{"compound": "PdNi3", "space_group": "R-3m", "system": "(10-10) surface, 5.9 Å film", "method": "DFT-HSE06", "remark": "doubtful", "electron work function [eV]": 4.35}
{"compound": "(11-20) trigonal TiVMo2N4 surface", "space_group": "P3m1, trigonal", "system": "5.6 Å thick film", "method": "EV93", "electron work function [eV]": 3.24}
{"compound": "(11-20) trigonal BaSc2S3 surface", "space_group": "P-3m1, trigonal", "system": "9.5 Å thick film", "method": "SevenNet-0 (machine-learned potential)", "surface energy [J m-2]": 0.50}
{"compound": "(001) monoclinic Fe2Pd5 surface", "space_group": "C2/c, monoclinic", "system": "3.5 Å thick film", "method": "DFT-HSE06", "computed band gap [eV]": 0.00}
{"compound": "monoclinic Zr13V2Ni12Al3", "space_group": "Pm, monoclinic", "system": "far configuration", "method": "DFT-HSE06", "DOS near EF (about ±0.4 eV) [states/eV per atom]": 0.532, "DOS spin polarization near EF [%]": -4.57, "net spin magnetisation per cell [μ_B]": 4.786, "largest on-site spin moment [μ_B]": 2.726}
{"compound": "orthorhombic RbHg2InTe4", "space_group": "I222, orthorhombic", "method": "DFT (LDA)", "remark": "doubtful: it includes the strain energy of another functional's geometry", "ΔHf [eV/atom]": -0.33}
{"compound": "rhombohedral Al4Zr2C5", "space_group": "R-3m, rhombohedral", "system": "Bi(Zr) center, 1-in-6 replacement", "method": "DFT-HSE06", "remark": "doubtful: it includes the strain energy of another functional's geometry", "ΔE_sub [eV]": 7.56}
{"compound": "In2TeS4", "space_group": "I4/m", "method": "DFT-PBEsol", "remark": "without LO-TO splitting", "maximum zone-center phonon frequency (no LO-TO splitting) [cm-1]": 347}
{"compound": "platinum (Pt)", "system": "(10-10) surface slab, thickness ~10 Å, Ir replacing the outermost Pt atoms", "method": "DFT-HSE06", "remark": "doubtful", "DOS near EF (about ±0.2 eV) [states/eV per atom]": 1.019}
{"compound": "Mg5AgIn4", "space_group": "P4/mmm", "system": "(110) surface, 9.2 Å film", "method": "DFT-PBEsol", "DOS near EF (about ±0.2 eV) [states/eV per atom]": 0.430}
{"compound": "(110) tetragonal MnAuAg surface", "space_group": "I4mm, tetragonal", "system": "11.8 Å thick film", "method": "HSEsol", "remark": "doubtful: it includes the strain energy of another functional's geometry", "surface energy [J m-2]": 1.10}
{"compound": "tetragonal Y2Sb4O8BrCl", "space_group": "I4/mmm, tetragonal", "method": "DFT-HSE06", "computed band gap [eV]": 1.50}
{"compound": "ZrAuGa", "system": "(110) surface slab, thickness ~13 Å, In replacing the outermost Ga atoms", "method": "DFT-HSE06", "computed band gap [eV]": 0.00}
{"compound": "hexagonal HfNbCS", "space_group": "P-6m2, hexagonal", "method": "PET-OMat-S (machine-learned potential)", "cell volume per atom [Å3/atom]": 14.4}
{"compound": "(010) orthorhombic Nb8Ir surface", "space_group": "Fmmm, orthorhombic", "system": "9.7 Å thick film", "method": "vdW-DF3-opt1", "computed band gap [eV]": 0.00}
{"compound": "(10-10) rhombohedral Ti3Mo3Al2 surface", "space_group": "R32, rhombohedral", "system": "6.1 Å thick film", "method": "HISS", "electron work function [eV]": 3.99}
{"compound": "Sr2Zn2Sb2O", "space_group": "P63/mmc", "system": "B substituting for Zn, 1 in 12", "method": "PET-OMat-S (machine-learned potential)", "ΔE_sub [eV]": 1.21}
{"compound": "tetragonal Ba2Mg4Sn3Sb", "space_group": "P-4m2, tetragonal", "system": "Bi(Sb) center, 1-in-4 replacement", "method": "DFT (LDA)", "remark": "doubtful: it includes the strain energy of another functional's geometry", "ΔE_sub [eV]": 0.21}
{"compound": "fergusonite LaNbO4", "space_group": "C2/c", "method": "DFT-PBEsol", "cell parameter a [Å]": 7.246, "b-axis length [Å]": 11.42, "lattice parameter c [Å]": 5.156, "expt.": "a = 7.358, b = 11.538, c = 5.213 Å (single crystal, single-crystal X-ray diffraction, on the paper's own axes)"}
{"compound": "orthorhombic CaTi2O4", "space_group": "Cmcm, orthorhombic", "system": "Ba(Ca) center, Ba doping level: 25%", "method": "r²SCAN+D3(BJ)", "DOS near EF (about ±0.4 eV) [states/eV per atom]": 0.406}
{"compound": "Au5Ag2", "space_group": "C2/c", "method": "PET-MAD-S 1.6 (machine-learned potential)", "remark": "without LO-TO splitting", "maximum zone-center phonon frequency (no LO-TO splitting) [cm-1]": 143}
{"compound": "Si3C2Ge", "space_group": "C222", "system": "neutral C vacancy (site 2 of 3), 24-atom cell, from the pure elements", "method": "DFT-PBEsol", "E_form [eV]": 0.40}
{"compound": "monoclinic Nb2Ni", "space_group": "C2/m, monoclinic", "method": "DFT-r2SCAN", "computed band gap [eV]": 0.00}
{"compound": "(110) tetragonal Sc5Ru4Au surface", "space_group": "P4/mmm, tetragonal", "system": "6.8 Å thick film", "method": "r²SCAN+SOC", "remark": "doubtful: it includes the strain energy of another functional's geometry", "surface energy [J m-2]": 1.98}
{"compound": "trigonal RaAs2O6", "space_group": "P-31m, trigonal", "method": "PET-MAD-S 1.6 (machine-learned potential)", "Voigt–Reuss–Hill shear modulus [GPa]": 54.68, "E_Hill [GPa]": 140.0, "second-order elastic constant C11 [GPa]": 225.2, "second-order elastic constant C12 [GPa]": 80.46, "second-order elastic constant C13 [GPa]": 60.92, "second-order elastic constant C33 [GPa]": 136.6}
{"compound": "(100) monoclinic Ga4Al2AsSb5 surface", "space_group": "C2, monoclinic", "system": "12.8 Å thick film", "method": "HSE12s", "electron affinity [eV]": 4.04}
{"compound": "L12 Ni3In", "method": "r²SCAN-L", "DOS near EF (about ±0.4 eV) [states/eV per atom]": 0.887, "DOS spin polarization near EF [%]": -39.06, "largest on-site spin moment [μ_B]": 0.291}
{"compound": "RuPd7", "space_group": "Fm-3m", "method": "PBEsol+DMFT", "maximum PM-phase persistent d-shell moment [μ_B]": 0.846, "max. instantaneous d moment [μ_B]": 1.832}
{"compound": "orthorhombic Ti2VSi6", "space_group": "C222, orthorhombic", "method": "DFT-r2SCAN", "cell volume per atom [Å3/atom]": 13.5}
{"compound": "Mg3Al2GeO8", "space_group": "Cm", "system": "neutral O vacancy (site 3 of 8), 28-atom cell", "method": "RS-DDH", "computed maximum gap around the Fermi energy [eV]": 5.374, "computed energy gap between occupied and unoccupied states [eV]": 5.374}
{"compound": "tetragonal Ti4Ag3", "space_group": "I4/mmm, tetragonal", "method": "MS0", "DOS near EF (about ±0.4 eV) [states/eV per atom]": 0.590}
{"compound": "(010) monoclinic BaAuSbSe3 surface", "space_group": "P2_1/m, monoclinic", "system": "8.1 Å thick film", "method": "DFT-r2SCAN", "electron affinity [eV]": 3.76}